{"formula": "ordered Hf2In0.5Ga0.5C", "sg": "P-6m2", "xc": "DFT (PBEsol)", "formation energy [eV atom⁻¹]": -0.8}
{"formula": "PbBi2S4", "sg": "R-3m", "case": "no spin", "xc": "r2SCAN meta-GGA", "formation energy [eV atom⁻¹]": -0.5}
{"formula": "CGaTi2", "sg": "R-3m", "xc": "DFT (PBEsol)", "formation energy [eV atom⁻¹]": -0.8}
{"formula": "SrMg2Ag4", "sg": "I4/mmm", "xc": "r2SCAN meta-GGA", "formation energy [eV atom⁻¹]": -0.2}
{"formula": "TiMo3N4", "sg": "Fmm2", "xc": "r2SCAN meta-GGA", "formation energy [eV atom⁻¹]": -0.9}
{"formula": "Li2Mg2SiTe", "sg": "R-3m", "xc": "r2SCAN meta-GGA", "formation energy [eV atom⁻¹]": -0.6}
{"formula": "N12Sc7Ti4", "sg": "C2/m", "xc": "r2SCAN meta-GGA", "formation energy [eV atom⁻¹]": -2.0}
{"formula": "Ag2Zn2SiO5", "sg": "C2", "xc": "r2SCAN meta-GGA", "formation energy [eV atom⁻¹]": -1.6}
{"formula": "3R-calcium disilicide", "sg": "R-3m", "xc": "rev-vdW-DF2", "formation energy [eV atom⁻¹]": -0.4, "experiment": "CaSi2 (6-layer polytype, R-3m): formation enthalpy -113.4 kJ/mol (powder, 298 K, Knudsen effusion mass spectrometry and microbalance)"}
{"formula": "MgInAlS4", "sg": "I-4", "xc": "r2SCAN meta-GGA", "formation energy [eV atom⁻¹]": -1.2}
{"formula": "GeIn2N4Zn", "sg": "Pc", "xc": "r2SCAN+rVV10", "formation energy [eV atom⁻¹]": -0.3}
{"formula": "CuMn2ReSi5", "sg": "Cm", "case": "spin-restricted", "xc": "r2SCAN meta-GGA", "formation energy [eV atom⁻¹]": -0.2}
{"formula": "IrMg2O6Tc", "sg": "P1", "xc": "r2SCAN meta-GGA", "formation energy [eV atom⁻¹]": -1.9}
{"formula": "AsLi2Pt2", "sg": "Immm", "xc": "DFT (PBEsol)", "formation energy [eV atom⁻¹]": -0.5}
{"formula": "HfInO12Rb2V3", "sg": "P213", "xc": "r2SCAN+U", "formation energy [eV atom⁻¹]": -2.6}
{"formula": "Nb2Ti", "sg": "P-3m1", "xc": "r2SCAN+rVV10", "formation energy [eV atom⁻¹]": 0.0}